Crystal, Space group, System, Method, Remark, Calculated smallest direct gap [eV], experiment
LaLuO3, P3m1, "biaxial ε∥ = +1.5%, (0001) plane", HSE06@PBE, -, 5.958, "LaLuO3 (Pnma): optical gap = 5.6 eV (at an unstated temperature, on a single crystal)"
YSc3InN5, Imm2, -, r²SCAN, -, 1.258, -
hexagonal RbMgF3, P63/mmc, "under biaxial strain of +2.4% in the (0001) plane, other dimensions fixed", PBE0@PBE, -, 9.686, -
ordered Ge0.5Si0.5O2, Cmmm, shear strain of +1.5% between the [001] and [010] directions, HSE06@PBE, -, 4.627, -
Cu2InAlO4, P-3m1, -, r²SCAN, -, 1.635, -
ZrSnO4, P-3m1, "biaxial ε∥ = -1.5%, (0001) plane", SCAN, -, 3.046, -
NaAlSiO4, P63, -, GGA-PBE, -, 4.273, -
zinc-blende CdTe, -, in the unit cell of HgTe, HSE, -, 1.536, "unstrained CdTe (sphalerite, F-43m): band gap = 1.5 eV (at Γ)"
BiGaO3, R-3c, -, HSE, -, 3.533, -
CsCl-type TlCl, -, -, GW (G0W0@PBE), -, 3.211, smallest direct gap = 3.42 eV
BiCu3S3, R-3, -, GGA-PBE, -, 0.691, "BiCu3S3 (P212121): smallest direct gap = 1.18 eV (film, 80 K, optical absorption onset)"
alpha-PbO2-type SnO2, -, -, HSE06@PBE, -, 3.035, "SnO2 (Pbcn): band gap = 3.74 eV (film, optical transmission)"
ordered In0.4Al0.6As, R3m, -, rSCAN, -, 1.208, -
Ba2TiSnO6, Fm-3m, -, GGA-PBEsol, -, 3.011, -
RuP2, Pnnm, on the lattice of RuAs2, HSE, -, 1.494, -
ordered W0.75Mo0.25O3, P4, "biaxial ε∥ = -2.4%, (100) plane", AM05, -, 0.650, -
Sr2PbSnO6, Fm-3m, -, mBJ, -, 1.050, -
CsSrCl3, Cmcm, "biaxial ε∥ = +0.75%, (100) plane", HSE06@PBE, -, 6.768, -
SnHfSiO6, P2, "+2% biaxial strain in the (001) plane, other dimensions held", HSE06@PBE, -, 4.910, -
Al8AsP3Sb4, R3m, +1% strain applied along the [11-20] axis, HSE06@PBE, -, 0.963, -
TiSn3S7Te, R3m, "biaxial ε∥ = -0.75%, (0001) plane", GGA-PBE, doubtful: the gap is so narrow that the bands may be crossed or inverted, 0.308, -
Al2S3, P-3m1, -, LAK, -, 2.393, "Al2S3 (α, P61): band gap = 4.1 eV (300 K)"
CSi5N8, I-4, -, HSE06@PBE, -, 4.026, -
InAl2PAs2, I-4m2, at 1 GPa, HSE06@PBE, -, 2.049, -
Ba2SrTi3O9, Cmmm, -, HSEsol, -, 3.287, -
ScGaO3, P63/mmc, "biaxial ε∥ = -2.4%, (11-20) plane", DFT-LDA, -, 3.302, -
Ag2PdBr4, P4/mmm, -, RPBE, -, 0.931, -
Ag4Bi4Se7S, R3m, -, PBE+D3(BJ), doubtful: the gap is so narrow that the bands may be crossed or inverted, 0.809, -
In6GaAlN8, Pm, at p = 6 GPa, GLLB-SC, -, 0.806, -
CdPbS2, Pmmn, in the unit cell of MgPbS2, GGA-PBEsol, -, 1.220, -
NaCl-type CaSe, -, "under uniaxial strain of +1.5% in the [110] direction, other dimensions fixed", GW (G0W0@PBE), -, 4.281, "unstrained CaSe (NaCl structure, Fm-3m): smallest direct gap = 4.9 eV (2 K, at X)"
ordered Hf0.5Ti0.5O2, P21/m, -, SCAN, -, 3.394, -